Simulation summary

[B3LYP] Na2MgHgF6 [R3], R3 order with 77% unlike pairs: computed band gap = 5.00 eV
[HSE06] Hf2Ni2AlAs [I-42d], +1% uniaxial strain along [001]: computed band gap = 0.72 eV
[evGW0@r2SCAN] Ga₂AlN₃ [P3m1], -2% biaxial strain in the (0001) plane: computed band gap = 4.29 eV [measured: Ga2AlN3 (alloy, P63mc): band gap 4.09 eV (film, photoluminescence peak)]
[optB88-vdW] 1T-hafnium diselenide [P3̄m1], +3% uniaxial strain along [0001]: computed band gap = 0.53 eV [measured: unstrained HfSe2 (P-3m1): band gap 1.0 eV (295 K, scanning tunnelling spectroscopy)]
[N12] Y₂FeCoGe₄ [P1]: computed band gap = 0.00 eV
[HSE06] Cu₂MnGeS₄ [I4̄2m], +1% biaxial strain in the (001) plane: computed band gap = 1.65 eV [measured: unstrained Cu2MnGeS4 (orthorhombic wurtz-stannite, Pmn21): band gap 2.21 eV (powder, diffuse reflectance UV-vis-NIR)]
[HISS] VCr₇ [I4/mmm]: computed band gap = 0.00 eV
[LAK] Nb3Co2PdSi3 [P3m1]: computed band gap = 0.00 eV
[HISS] sodium hydrogen selenide (NaHSe) [P2₁/m], +2.25% shear strain between [001] and [010]: computed band gap = 3.99 eV
[B1WC] C₃H₂₀N₄Te₁₀ [Fmm2]: computed band gap = 1.31 eV
[r2SCAN-L] Nb₄ReMo [Cmmm], at 3 GPa: computed band gap = 0.00 eV
[HSE06] CuSnAs [R3̄m]: computed band gap = 0.00 eV
[HSE06] Y₂S₂Se [Immm]: computed band gap = 2.70 eV
[HSE06] MgAg₂TeSe₄ [Imma], +0.5% biaxial strain in the (010) plane: computed band gap = 0.00 eV
[r2SCAN] AgPd₂Zn [P4/mmm], started as P4/mmm: computed band gap = 0.00 eV
[r2SCAN] Co3Ga2In2 [R-3m], +0.75% biaxial strain in the (10-10) plane: computed band gap = 0.00 eV
[rVV10] CH₅NO₂ [Pc], at 4 GPa: computed band gap = 3.91 eV
[DD-r2SCANH] Na₂TaNbO₆ [Imm2]: computed band gap = 4.20 eV
[HSE06] AuPd2InSn4 [P-3m1], on the lattice of AuCu2InSn4: computed band gap = 0.00 eV
[LDA] Nb5Ir4Pd [P4/mmm]: computed band gap = 0.00 eV
[LDA] C₃S₈ [P1̄], at 6 GPa: computed band gap = 0.54 eV
[HSE12s] Ni3Sn-type Ni₃In, at 16 GPa: computed band gap = 0.00 eV [measured: Ni3In (P63/mmc) at ambient pressure: band gap 0 eV (a metal, no gap)]
[r2SCAN] NaCl-type mercury oxide, at 8 GPa: computed band gap = 0.00 eV [measured: HgO (Pnma) at ambient pressure: band gap 2.2 eV]
[HSE06+D3] C₈H₈N₂O₂ [C2/c], at 3 GPa: computed band gap = 3.37 eV